Computed values

Formula, Symmetry, System, experiment, Method, Result
AuGa(011) slab, #62, -, -, r²SCAN, E_vac − EF 4.36 eV
O₄SnSr₂, #64, -, -, r²SCAN, density 5.71 g/cc; E_compound − E_competing phases -10 meV/atom; cohesive energy Ec 5.24 eV per atom
GeP2S6, R3, -, -, "a photovoltaic cell's simulation (drift-diffusion, with HSE06's gap and AMSET on r2SCAN's bands)", power conversion efficiency (PCE) under sunlight 12.24 %; solar cell fill factor in sunlight 80 %; short-circuit current per unit incident power under solar illumination 149 mA/W; open-circuit voltage (VOC) in sunlight 1.02 V
TiV₂, #191, -, -, r²SCAN, density 5.62 g/cc; cohesive energy Ec 4.54 eV per atom; electronic DOS g(EF) 1.14 per eV per atom
Cr₂O₆Pd, #136, "double counting: following, bands: pbesol, kelvin: 600", -, "PBEsol+DMFT at 600 K, paramagnetic", PM-phase electronic gap within DMFT 0.0 eV; largest long-lived local moment along one axis in paramagnetic DMFT 1.92 μ_B; largest single-axis instantaneous local moment from dynamical mean-field theory 2.36 μ_B
beta-FeB, Pnma, -, "volume = 8.23 Å³/atom (300 K, diffraction)", r²SCAN, atomic volume 8.1 Å^3/atom
LaMg₂Ni₉(022̄1) slab, #166, -, -, r²SCAN, surface energy 1.77 J m-2
Cd₅STe₄, #160, -, -, HSE06+D3, atomic volume 31.6 Å^3/atom
TiFeSb, F-43m, -, -, r²SCAN, shear modulus of elasticity 65 GPa; E-modulus 160 GPa
AgCs₃F₆, #139, -, -, HSE06, calculated electronic band gap 2.06 eV
perovskite CaO₃Ru, -, -, volume = 11.29 Å³/atom (diffraction), r²SCAN, atomic volume 11.3 Å^3/atom
C₂KO₆Y, #15, -, -, r²SCAN, bulk modulus B 62 GPa
B₂CoNb, #62, -, -, r²SCAN, density 7.51 g/cc; E_compound − E_competing phases 18 meV/atom; cohesive energy Ec 6.49 eV per atom; electronic DOS g(EF) 0.37 per eV per atom
In₅Mg₇(311) slab, #12, -, -, r²SCAN, surface energy 0.56 J m-2
Mg₂Rb₂S₃, #12, -, -, HSE06, calculated min. direct gap 3.38 eV
Ag₂BrI₃, #2, -, -, r2SCAN+rVV10, formation enthalpy -0.22 eV per atom
double perovskite MnNiO₆Tb₂, -, -, -, r2SCAN+U, bulk modulus B 196 GPa
MoO₂Sc, #15, -, -, r2SCAN+U+rVV10, formation enthalpy -2.60 eV per atom
Cd₄S₃Se(120) slab, #31, -, -, r2SCAN+rVV10, surface energy 0.51 J m-2
NbO₃Rb, #160, spin polarisation off, -, r²SCAN, density 5.48 g/cc; cohesive energy Ec 5.82 eV per atom
B₂FeMn, #38, -, -, r²SCAN, shear modulus of elasticity 188 GPa; E-modulus 446 GPa
CrMoTe₄, #187, -, -, r2SCAN+rVV10, density 6.91 g/cc; E_compound − E_competing phases 86 meV/atom; cohesive energy Ec 3.55 eV per atom; electronic DOS g(EF) 0.15 per eV per atom
Ag₂CuTaTe₄(210) slab, #111, -, -, r2SCAN+rVV10, surface energy 0.57 J m-2
Ca3Pd4P4, Pmmm, -, -, "PBEsol+DMFT at 600 K with a fixed double counting, paramagnetic", "calculated paramagnetic-phase band gap from dynamical mean-field theory 0.0 eV; DMFT quasiparticle mass enhancement m*/mb 1.02; linear specific-heat coefficient γ (DMFT, per f.u.) 6.7 mJ/(mol K²); DMFT instantaneous local magnetic moment 0.711 μ_B; DMFT local moment m_loc on long timescales 0.03 μ_B"